First-principles data

TiVMo<sub>2</sub>O<sub>10</sub> (P4), Nb-on-Mo substitution (Nb<sub>Mo</sub>), 1 of 4 replaced / r2SCAN / cell parameter a 6.719 Å / lattice parameter c 4.078 Å / mean distance between the dopant and its 4 nearest neighbours 1.844 Å / per-atom volume change ΔV/V<sub>0</sub> 0.378 %
SrMgSc<sub>2</sub>Au<sub>4</sub> (R-3m), Ti-on-Sc substitution (TiSc), 1 of 8 replaced / PBEsol / substitution energy E<sub>sub</sub> 1.00 eV
NbTi<sub>2</sub>Sn<sub>2</sub>S<sub>10</sub> (C2/m) / r²SCAN+SOC / density of electronic states g(E) within roughly 0.4 eV on either side of the Fermi level 0.222 states/eV per atom
PdSi2P3 (Imm2), neutral P vacancy (next to 1 Pd and 3 Si), 30-atom cell / HISS (remark: doubtful: the average over energy may be far from the value at the Fermi level itself, and can even change the other way) / density of electronic states g(E) within roughly 0.4 eV on either side of the Fermi level 0.090 states/eV per atom
stannite Cu<sub>2</sub>ZnSnSe<sub>4</sub>, Ga-on-Cu substitution (GaCu), 1 of 10 replaced / optPBE-vdW (remark: doubtful) / substitution energy E<sub>sub</sub> 0.01 eV
DyAl (Pm-3m), (1 1 0) surface plane, 5.0 Å thin film / BEEF-vdW / density of electronic states g(E) within roughly 0.2 eV on either side of the Fermi level 3.630 states/eV per atom / electron spin polarization in an energy window around E<sub>F</sub> -83.04 % / maximum local spin moment 4.433 μ_B
KHgSe, (001) film, about 7 Å thick (on the ordered crystal's own axes), with Cs for the outermost K / HSE06@PBE / calculated smallest direct gap 1.802 eV
Ru<sub>3</sub>RhPt<sub>2</sub> (P3m1), (11-20) surface plane, 4.1 Å thin film / HSE03 (remark: doubtful) / density of electronic states g(E) within roughly 0.2 eV on either side of the Fermi level 1.035 states/eV per atom
VIr<sub>8</sub> (I4/mmm), neutral vanadium-on-Ir antisite defect (next to 11 Ir and 1 V), 27-atom cell, V-rich growth conditions / r²SCAN+SOC (remark: doubtful: it includes the strain energy of another functional's geometry) / formation enthalpy -1.43 eV
CoCuC<sub>8</sub>N<sub>12</sub> (Cmmm) / PBEsol+SOC (remark: not the ground state; doubtful: it includes the strain energy of another functional's geometry) / energy relative to the composition-weighted average of CuC<sub>4</sub>N<sub>6</sub> and CoC<sub>4</sub>N<sub>6</sub> in their P42/mnm forms -20.08 meV per atom
SbGaTe<sub>3</sub> (P2<sub>1</sub>/m), freestanding sheet, 1-layer slab / LDA / electron affinity 4.80 eV
Li2MgZnN2 (R3m), (11-20) surface, 6.9 Å film / SCAN+rVV10 / ionization potential (IP) 3.43 eV
In<sub>2</sub>MnTeO<sub>8</sub> (Cmmm), (0 1 0) surface plane, 10.4 Å thin film / HISS / maximum local spin moment 2.936 μ_B
BaPtGe<sub>3</sub> (I4mm) / PET-OMAD-S (machine-learned potential) / volume 21.1 Å3/atom; vs observed: volume 21.31 Å³/atom (293 K, diffraction)
YCd<sub>7</sub>Se<sub>8</sub> (Fmm2), near pair / r2SCAN / density of electronic states g(E) within roughly 0.4 eV on either side of the Fermi level 0.145 states/eV per atom
Pd3AuSb8 (R-3) / mBEEF (remark: doubtful: it includes the strain energy of another functional's geometry) / formation enthalpy -0.39 eV atom⁻¹